Calculations on a two-dimensional crystal of HgGeTe₂ with r2SCAN+D3(BJ) (remark: doubtful) yield a WF of 5.2 eV.

Calculations on α-lithium hexahydroaluminate (+3% uniaxial strain along [0001]) with PBEsol yield a ⟨ε⊥⟩ of -0.687 %.

With LDA, we obtain for ordered Sc₀.₅Ga₀.₅N (No. 12) (+2% biaxial strain in the (001) plane) an E_strained − E_unstrained of 9.786 meV per atom and a mean in-plane stress (negative in compression) of 7.380 GPa.

Calculations on WS2 (P63/mmc) (+1.6% biaxial strain in the (0001) plane) with GFN1-xTB (tight binding) yield an E_strained − E_unstrained of 6.295 meV per atom and a mean in-plane stress (negative in compression) of 3.595 GPa.

Calculations on ScSbSeTe₂ (No. 160) with LDA yield an isotropic shear modulus μ (Hill approximation) of 29.19 GPa, a modulus of elasticity (Hill average) of 72.29 GPa, an elastic modulus C11 of 90.51 GPa, an elastic modulus C12 of 25.24 GPa, an elastic modulus C13 of 28.38 GPa and an elastic modulus C33 of 71.22 GPa.

Calculations on B1 zirconium mononitride with LDA+SOC yield an electronic density of states near the Fermi level (within about 0.2 eV) of 0.340 states/eV per atom and an average electron speed at the Fermi level of 9.993 10⁵ m/s.

With PBE, we obtain for ordered AlP₀.₅As₀.₅ (No. 156) (+2.4% shear strain between [1-100] and [0001]) a calculated VBM–CBM gap of 1.7 eV.

Calculations on a two-dimensional crystal of ordered In₀.₅Ga₀.₅Se (+0.75% biaxial strain in its plane) with PBEsol (remark: without LO-TO splitting) yield a highest Γ-point phonon frequency of 270 cm^-1.

Calculations on cubic Laves phase TiCo₂ with LDA (VWN) yield an electronic density of states near the Fermi level (within about 0.2 eV) of 1.451 states/eV per atom and a maximum local spin moment of 0.000 μ_B.

With PET-MAD-S 1.6 (machine-learned potential), we obtain for Cd3AsP (Cmme) a cell volume per atom of 25 Å^3/atom.

With PBEsol, we obtain for zirconium diphosphide (No. 62) a cell volume per atom of 16 Å^3/atom. When it is measured, the volume is 16.69 Å³/atom (diffraction).

With PBEsol, we obtain for Ru₃Co (No. 25) a cell volume per atom of 13 Å^3/atom.